{"formula": "rock-salt ZnO", "sg": "Fm-3m", "case": "-1% biaxial strain in the (110) plane", "experiment": "unstrained ZnO (wurtzite, P63mc): band gap = 3.2 eV", "xc": "HSE06@PBE", "calculated energy band gap [eV]": 2.47}
{"formula": "TiVGe2Si2", "sg": "C2", "case": "on the lattice of TiTaGe2Si2", "xc": "PBEsol", "mean density of states in a window of roughly ±0.2 eV centred on EF [states/eV per atom]": 0.393}
{"formula": "wurtzite CdTe", "sg": "P63mc", "case": "+1% uniaxial strain along [1-100]", "xc": "SevenNet-0 (machine-learned potential)", "E(ε) − E(0) [meV/atom]": 0.309, "axial stress under uniaxial loading (tensile positive) [GPa]": 0.276}
{"formula": "NbReB", "sg": "Fmmm, #69", "xc": "WC", "ΔHf [eV per atom]": -0.44}
{"formula": "Fe2RuNi2", "sg": "I4mm, #107", "xc": "PET-OMat-S (machine-learned potential)", "ΔHf [eV per atom]": 0.06}
{"formula": "SnSiO4", "sg": "P21, #4", "xc": "MACE-MPA-0 (machine-learned potential)", "remark": "without LO-TO splitting", "highest optical phonon frequency at Γ [cm^-1]": 1112}
{"formula": "L11 NiCu", "sg": "R-3m", "case": "+3% uniaxial strain along [0001]", "xc": "PBEsol", "magnetic moment per atom [Bohr magnetons per atom]": 0.07}
{"formula": "ZrMoN2", "sg": "P4/mmm, #123", "xc": "PBE", "mean density of states in a window of roughly ±0.2 eV centred on EF [states/eV per atom]": 0.662, "average Fermi velocity [10⁵ m/s]": 5.038}
{"formula": "Hg2SeTe", "sg": "R3m, #160", "xc": "Stillinger-Weber (force field)", "volume [Å3/atom]": 30.8}
{"formula": "ZrN", "sg": "P63/mmc, #194", "case": "cell parameters taken from NbN", "xc": "LAK", "mean density of states in a window of roughly ±0.2 eV centred on EF [states/eV per atom]": 0.320}
{"formula": "SnSiGe2", "sg": "P3m1, #156", "case": "P3m1-ordered, unlike-pair fraction 33%", "xc": "GFN1-xTB (tight binding)", "relative energy vs. the P3m1 ordering with 17% heteroatomic pairs [meV/atom]": -12.12}
{"formula": "CrZrHfN3", "sg": "P3m1, #156", "case": "cell parameters taken from CrTiHfN3", "xc": "PBE", "mean density of states in a window of roughly ±0.4 eV centred on EF [states/eV per atom]": 0.249, "largest local spin magnetic moment μ_spin [μB]": 2.105}
{"formula": "CoNi2WO6", "sg": "R3, #146", "xc": "SevenNet-l3i5 (machine-learned potential)", "volume [Å3/atom]": 10.9}
{"formula": "BaZrO3", "sg": "Cmmm, #65", "case": "cell parameters taken from PbZrO3", "experiment": "unstrained BaZrO3 (cubic perovskite, Pm-3m): smallest direct gap = 4.86 eV (UV-visible transmittance)", "xc": "PBE", "calculated Eg (direct) [eV]": 3.304}
{"formula": "simple cubic Sb", "case": "R-3m starting geometry", "experiment": "volume = 31.55 Å³/atom (diffraction)", "xc": "PBE+D3(BJ)", "volume [Å3/atom]": 28.7}
{"formula": "cubic CsPbBr3", "experiment": "CsPbBr3 (Pnma): hole mass = 0.24 m_e (single crystal, angle-resolved photoelectron spectroscopy)", "xc": "GLLB-SC", "harmonic mean of the directional hole effective masses [mₑ]": 0.198}